Computed values

In experiments on BiInO3 (Pnma), a = 5.955, b = 8.386, c = 5.602 Å (diffraction, on the paper's own axes). With HSE06 hybrid DFT, we obtain for BiInO₃ (bismuth indate) (space group Pnma, No. 62) a length of lattice vector a of 6.039 Å, a b lattice parameter of 8.115 Å, a unit cell dimension c of 5.590 Å, a ρ of 9.016 g/cc, a mean distance to the closest neighbouring atom of 2.179 Å and an average distance between Bi and its 8 nearest neighbours of 2.592 Å.

In the lab, V4GaS8 (F-43m) shows a = 9.661 Å (300 K, X-ray powder diffraction). Calculations on lacunar spinel V₄GaS₈ (space group F4̄3m, No. 216) with DFT (PBEsol) yield a length of lattice vector a of 9.507 Å, a ρ of 4.096 g/cc, a mean distance to the closest neighbouring atom of 2.260 Å and a minimum atomic pair distance r_min of 2.258 Å.

Calculations on C2 Sc4 Se1 Sn1 (space group P6̄m2, No. 187) with r2SCAN meta-GGA yield a length of lattice vector a of 3.443 Å, a unit cell dimension c of 13.56 Å, a ρ of 4.792 g/cc, a mean distance to the closest neighbouring atom of 2.480 Å and a minimum atomic pair distance r_min of 2.311 Å.

With HSE06 hybrid DFT, we obtain for TiAuTl (space group F-43m) a length of lattice vector a of 6.335 Å, a ρ of 11.74 g/cc, a mean distance to the closest neighbouring atom of 2.743 Å and an average distance between Tl and its 4 nearest neighbours of 2.743 Å.

With r2SCAN meta-GGA, we obtain for P substituting for Ni (site 2 of 2) in La4Ni3O8 (space group I4/mmm) (1 in 6) a length of lattice vector a of 3.992 Å, a unit cell dimension c of 26.14 Å, an average distance from the dopant site to its 4 nearest neighbors of 2.037 Å and a per-atom volume change ΔV/V0 of 2.439 %.

Calculations on a Br substitutional on Se (site 4 of 4) in zirconium tin selenide ZrSnSe₄ (space group Cmc2₁, No. 36) (1 out of 24) with r²SCAN+D3(BJ) yield a length of lattice vector a of 3.791 Å, a b lattice parameter of 15.30 Å, a unit cell dimension c of 10.90 Å, a ⟨dNN⟩ at the dopant site of 2.814 Å and a per-atom volume change ΔV/V0 of -0.625 %.

Calculations on an Al substitutional on Ge (site 1 of 5) in Ge5 Si2 Sn5 (space group P3m1, No. 156) (1 out of 15) with r2SCAN meta-GGA yield a length of lattice vector a of 4.224 Å, a unit cell dimension c of 21.18 Å, an average distance from the dopant site to its 4 nearest neighbors of 2.622 Å and a per-atom volume change ΔV/V0 of 0.085 %.

Calculations on the rhodium nickel silicide Rh₄NiSi₂ (space group R3̄m, No. 166) with r2SCAN meta-GGA yield a length of lattice vector a of 4.034 Å and a unit cell dimension c of 19.74 Å.